First-principles data

According to HSE06 hybrid DFT, a freestanding sheet of Zr$_2$SnPtS$_8$ has a calculated VBM–CBM gap of 1.74 eV.

At the DFT (PBE) level, Mg$_2$Nd$_5$Ni$_2$In$_2$ (Pbam, #55) shows a formation energy of -0.36 eV per atom.

At the DFT (PBE) level, In3PAs2 (Imm2) shows a formation energy of -0.25 eV per atom.

At the HSE06@PBE level, Ga2AlP2Sb (I-4m2) shows a calculated VBM–CBM gap of 1.14 eV.

At the GW (G₀W₀@PBE) level, ordered MoSe$_{0.5}$Te$_{1.5}$ (P3m1, #156) shows a calculated min. direct gap of 1.031 eV.

At the DFT (PBE) level, K$_2$PdC$_2$ (P-3m1, #164) shows a calculated min. direct gap of 1.385 eV. In the lab, it shows a smallest direct gap of 2.55 eV (powder, diffuse reflectance).

At the DFT (PBE) level, Ti$_3$Mo$_3$Al$_2$C$_4$ (P3m1, #156) (+1% isotropic strain within the (10-10) plane) shows a c of 18.88 angstrom, a density of 5.842 g/cc, an average nearest-neighbor distance ⟨d$_{NN}$⟩ of 2.225 angstrom, a d$_{min}$(Mo–first shell) of 2.101 angstrom, a first-shell Mo bond distance (max.) of 2.233 angstrom and an ε$_{zz}$ (z normal to the (10-10) plane) of -0.580 %.

According to DFT-LDA, KNbO$_3$ (P4mm, #99) (+2.25% isotropic strain within the (001) plane) (remark: without LO-TO splitting) has a maximum zone-center phonon frequency (no LO-TO splitting) of 527 cm⁻¹. Experimentally, unstrained KNbO3 (orthorhombic perovskite, Amm2) has a highest zone-centre phonon of 600 cm⁻¹ (ceramic, 300 K, Raman).

At the MACE-MPA-0+D3(BJ) (machine-learned potential) level, MgPbO$_2$ (P4mm, #99) shows a bulk modulus of 46 GPa.

According to HSE03, Sb$_2$Se$_3$ (C2/m, #12) (remark: doubtful: the step to a band edge, which was taken from another method's bands, may not hold here) has a calculated min. direct gap of 0.416 eV. In the lab, Sb2Se3 (orthorhombic, Pnma) shows a smallest direct gap of 1.17 eV (298 K).

According to DFT (PBE), Tl$_3$VSe$_4$ (I-43m, #217) has a calculated min. direct gap of 1.619 eV.

At the DFT (PBEsol) level, Sc$_3$BSn (Pm-3m, #221) shows a formation energy of -0.64 eV per atom.

According to PET-OMat-S (machine-learned potential), rhombohedral BaTiO3 (R3m) (+2% biaxial strain in the (0001) plane) has an E$_{strain}$ of 8.543 meV per atom and a mean in-plane stress σ$_∥$ (positive = tensile) of 4.784 GPa.

According to PET-OMAD-S (machine-learned potential), Ag3Cl2Br (I4/mmm) (remark: without LO-TO splitting) has a maximum zone-center phonon frequency (no LO-TO splitting) of 180 cm⁻¹.

At the DFT (PBE) level, Os$_2$AgZn$_4$Ga (R-3m, #166) (same cell size and shape as Os$_2$MgZn$_4$Ga) shows an average nearest-neighbor distance ⟨d$_{NN}$⟩ of 2.642 angstrom and an average distance from the Ag site to its 8 nearest neighbors of 2.652 angstrom.

At the DFT (PBEsol) level, Mg3Al2O6 (R3m) (+1.6% biaxial strain in the (0001) plane, other dimensions held) (remark: doubtful) shows a m$_h$* (harmonic average over directions) of 2.432 m0.

At the GLLB-SC level, α-Hg$_2$MoO$_4$ (uniaxial [001] strain of +2.4%) shows a calculated VBM–CBM gap of 2.59 eV.

According to DFT-LDA, HfZr$_2$TiO$_8$ (Pm, #6) (+1% strain along [001], no Poisson relaxation) has a m$_e$* of 1.05 m0.

According to DFT-LDA, Al4TeSeS2 (P3m1, #156) has a m$_h$* (harmonic average over directions) of 0.296 m0.

At the DFT (PBE) level, AgCrS$_2$ (R3m, #160) (+2% isotropic strain within the (0001) plane) shows a calculated VBM–CBM gap of 0.83 eV.

At the PET-OMAD-S (machine-learned potential) level, NaBiV$_2$O$_7$ (C2, #5) shows a lowest zone-center optical phonon frequency (negative if imaginary) of 86.49 cm⁻¹.

According to DFT (PBEsol), NbMoN$_2$ (P-3m1, #164) has a lowest zone-center optical phonon frequency (negative if imaginary) of 199.4 cm⁻¹.

At the DFT (PBEsol) level, Na$_2$NF (P-6m2, #187) (under 5 GPa pressure) shows a calculated VBM–CBM gap of 0.00 eV.

At the DFT (PBE) level, LiAgSn (P63/mmc) shows a calculated VBM–CBM gap of 0.00 eV.

At the PBE+D3(BJ) level, ReSTe (P-6m2, #187) shows a DOS within ~0.2 eV of E$_F$ of 0.848 states/eV per atom.

According to SevenNet-0 (machine-learned potential), HfVSi$_4$ (Amm2, #38) has a bulk modulus of 138 GPa.

At the DFT (PBE) level, tetragonal SrHfO$_3$ (+3% isotropic strain within the (001) plane) shows a unit-cell parameter a of 5.952 angstrom, a c of 8.213 angstrom, a density of 7.170 g/cc, an average nearest-neighbor distance ⟨d$_{NN}$⟩ of 2.214 angstrom, a d$_{min}$(O–first shell) of 2.053 angstrom and a first-shell O bond distance (max.) of 2.135 angstrom. Experiment gives unstrained SrHfO3 (orthorhombic perovskite, Pnma) a density of 7.6 g/cm³.

At the DFT (PBEsol) level, GaYN$_2$ (R3m, #160) shows a static dielectric constant κ of 14.0.

According to DFT (PBE), MgZnO2 (Cm) has a formation energy of -2.03 eV per atom.

At the PET-OMat-S (machine-learned potential) level, HfNbCN (P3m1) shows a lowest zone-center optical phonon frequency (negative if imaginary) of 143.8 cm⁻¹.

At the rev-vdW-DF2 level, WMoSe$_3$Te (P3m1, #156) (uniaxial [11-20] strain of -2.25%) (remark: doubtful) shows a m$_e$* of 0.52 m0.

At the DFT (PBE) level, LiNbMoO$_6$ (R3, #146) shows a C33 of 170.1 GPa, a C44 of 11.97 GPa, a Poisson's ratio ν$_H$ in the Hill approximation of 0.332, a v$_L$ (polycrystal) of 4.595 km s⁻¹, a polycrystalline transverse sound velocity of 2.303 km s⁻¹ and a Debye temperature (elastic) of 333.6 K.